Simulation summary

Within MACE-MPA-0 (machine-learned potential), cerium tribromide (P6_3/m, #176) is found to have a volume of 31.6 Å³/atom.

Ti4Rh4Bi3As (P-43m, #215) was studied in DFT (PBEsol), where its volume equals 19.0 Å³/atom.

ScCo2C (P6_222, #180) (at 2.5 GPa) was studied in PET-MAD-S 1.6 (machine-learned potential), where its volume equals 11.0 Å³/atom.

Within PET-MAD-S 1.6 (machine-learned potential), La2CuAu3Pb4 (P-4m2, #115) is found to have a volume of 25.6 Å³/atom.

Nb2RuCo3 (R-3m, #166) (+3% biaxial strain in the (0001) plane) was studied in MACE-MPA-0 (machine-learned potential), where its volume equals 13.8 Å³/atom.

Within DFT (r2SCAN), AuCd5Ga4 (R-3m, #166) is found to have a volume of 20.0 Å³/atom.

Within r2SCAN+SOC, SrAu2Al2 (P4/nmm) is found to have a volume of 21.1 Å³/atom.

Measurements on Cl (Cmce) find a volume of 27.53 Å³/atom (22 K, diffraction). Within HSE06+D3, chlorine (I4/m, #87) is found to have a volume of 36.3 Å³/atom.

Within r2SCAN+rVV10, GeSb2Te4 (R3m) is found to have a volume of 31.6 Å³/atom.

Hf2Ti2IrCu (P4/mmm, #123) (-1.2% biaxial strain in the (001) plane) was studied in DFT (r2SCAN), where its volume equals 16.7 Å³/atom.

Experimentally, unstrained La2Cu2O5 (Pbam) has a volume of 12.53 Å³/atom (diffraction). La2Cu2O5 (Pbam, #55) (-1.6% biaxial strain in the (100) plane) was studied in PET-MAD-S 1.6 (machine-learned potential), where its volume equals 12.0 Å³/atom.

Measurements on Li5SbO5 (C2/m) find a volume of 9.64 Å³/atom (diffraction). Within hybrid DFT (HSE06), Li5SbO5 (C2/m, #12) is found to have a volume of 9.7 Å³/atom.

Co6Sn5Al (Cmmm, #65) was studied in DFT (PBEsol), where its volume equals 14.3 Å³/atom.

Mg2CoSn (P6_3/mmc, #194) (+1% biaxial strain in the (0001) plane) was studied in DFT (PBEsol), where its volume equals 18.1 Å³/atom.

Within HSE12s, EuPtAl2 (R-3m, #166) is found to have a volume of 22.6 Å³/atom.

Rh2Ni4In7Sn (Pm, #6) was studied in DFT (PBEsol), where its volume equals 18.6 Å³/atom.

TiTa2 (P6_3/mmc, #194) was studied in rMS-RPBEl, where its volume equals 18.6 Å³/atom.

Experiment gives Sr3V2O8 (R-3m) a volume of 14.10 Å³/atom (diffraction). Within DFT (PBEsol), palmierite-type strontium orthovanadate is found to have a volume of 13.9 Å³/atom.

Within DFT (r2SCAN), ScPd6In2 (P-62m) is found to have a volume of 16.6 Å³/atom.

ordered MgS0.25Se0.75 (P3m1, #156) was studied in DFT (PBEsol), where its volume equals 25.2 Å³/atom.

Co5AlCu (I4mm, #107) (+1.6% biaxial strain in the (001) plane) was studied in MACE-MPA-0 (machine-learned potential), where its volume equals 11.4 Å³/atom.

Within DFT (r2SCAN), NiHgC6N6 (Fm-3m) is found to have a volume of 22.5 Å³/atom.

In experiments on I (Cmce), the volume is 42.63 Å³/atom (diffraction). Within vdW-DF-cx, orthorhombic iodine is found to have a volume of 38.7 Å³/atom.

HfTa3N4 (C2/m) was studied in DFT (r2SCAN), where its volume equals 11.1 Å³/atom.